DFT results

r2SCAN meta-GGA gives Ti2Pt2GeSi (P-4m2) a volume of 17.2 Å³ per atom. HSE06 hybrid DFT gives SnGe4SSe4 (R3m) an energy of formation of -0.21 eV per atom. When AgNCS (C2/c) is measured, the band gap is 3.4 eV (powder, nanostructure, diffuse reflectance). r2SCAN+D3(BJ) gives AgNCS (P21/m) a theoretical band gap of 2.33 eV. HSE06 hybrid DFT gives triclinic Cs1 K1 S1 Sb2 Se3 (P1) a mean distance from Cs to its 6 nearest neighbours of 3.571 Å. DFT-LDA predicts that Mg2AsH (R-3m) has a density of states within about 0.2 eV of the Fermi level of 0.081 states/eV per atom. DFT (PBEsol) gives hexagonal Ge1 Mn2 (P6₃/mmc) (+0.5% (0001) biaxial strain) (remark: without LO-TO splitting) a top optical phonon of 298 cm⁻¹. r2SCAN meta-GGA predicts that tetragonal Ag1 Hf1 Pd2 (I4/mmm) has a volume of 16.4 Å³ per atom. r2SCAN meta-GGA predicts that In5GaS8 (I-4) has a volume of 23.4 Å³ per atom. HSE06 hybrid DFT gives cubic Ag4 Al1 Ta1 (F4̄3m) a density of states within about 0.2 eV of the Fermi level of 0.933 states/eV per atom. r2SCAN meta-GGA predicts that trigonal As1 Ga6 N2 P3 (P3m1) (+3% (0001) biaxial strain) has a volume of 18.4 Å³ per atom. DFT (PBEsol) predicts that monoclinic As1 Cd1 Cs1 (C2/m) (remark: doubtful) has a static permittivity of 14.4. DFT (PBEsol) predicts that monoclinic C1 Ge4 Si3 (Pm) (-1.2% (100) biaxial strain) has a volume of 18.2 Å³ per atom.